BaMgTl2Cl6 (#148) by r2SCAN => volume 30.8 Å³ per atom
GaAl3N3P (#38), under 6 GPa by vdW-DF3-opt2 => volume 12.5 Å³ per atom
LaNi4Cu (F-43m) by SevenNet-0 (machine-learned potential) => volume 14.2 Å³ per atom
Zr2Ti3Ir (R-3m) by r2SCAN => volume 18.3 Å³ per atom
Au3Cu (#139), biaxially strained by -2.4% in the (100) plane by r2SCAN => volume 16.0 Å³ per atom [expt.: unstrained Au3Cu (Pm-3m): volume 15.76 Å³/atom (diffraction)]
TiSi3C4 (#160) by PET-OMat-S (machine-learned potential) => volume 11.2 Å³ per atom
ScZr3O (#221) by PBEsol => volume 18.2 Å³ per atom
RhNi3Al4 (Im-3m) by PET-OMat-S (machine-learned potential) => volume 12.5 Å³ per atom
SeOCl2 (#11) by vdW-DF3-opt2 => volume 23.8 Å³ per atom
ordered CsNa0.5Li0.5ZnO2 (#8) by AM05 => volume 16.4 Å³ per atom
Ti4C3Si (Pmm2) by SevenNet-l3i5 (machine-learned potential) (remark: doubtful: it relaxed to a cell whose proportions differ from the given one's by over 8%) => volume 12.1 Å³ per atom
BeZnTe2 (#26) by PET-OMat-S+D3(BJ) (machine-learned potential) => volume 24.8 Å³ per atom